## GaAl4As4P [I-4]
GFN1-xTB (tight binding) results
bulk modulus K: 66 GPa

## CdI2-type MgCl₂
PBEsol+D3(BJ) results
bulk modulus K: 26 GPa

## SrAgCoAs2 [P4/nmm]
PET-OMat-S (machine-learned potential) results
bulk modulus K: 79 GPa

## K₃CsCl₄ [Pm3̄m]
PET-MAD-S 1.6 (machine-learned potential) results
bulk modulus K: 17 GPa

## Sc₂YF₉ [P3̄m1]
PBE results
bulk modulus K: 83 GPa

## GaAlP₂O₈ [C2]
PBEsol results
bulk modulus K: 14 GPa
observed: Al0.5Ga0.5PO4 (alloy, C2221): bulk modulus = 19 GPa (synchrotron X-ray diffraction in a diamond anvil cell)

## Cd₂SSe [P3m1]
PET-OMat-S+D3(BJ) (machine-learned potential) results
bulk modulus K: 53 GPa

## TiZr₂Hf₃N₆ [C2/m]
MACE-MPA-0 (machine-learned potential) results
bulk modulus K: 270 GPa

## Cr₅VSi₂ [P4̄m2]
SevenNet-0 (machine-learned potential) results
bulk modulus K: 217 GPa

## ZnCd₄SeS₄ [Cm]
Stillinger-Weber (force field) results
bulk modulus K: 62 GPa

## CaV2As2 [P-3m1]
PBE results
bulk modulus K: 84 GPa

## MgCdZn2O4 [P3m1]
MACE-MPA-0 (machine-learned potential) results
bulk modulus K: 110 GPa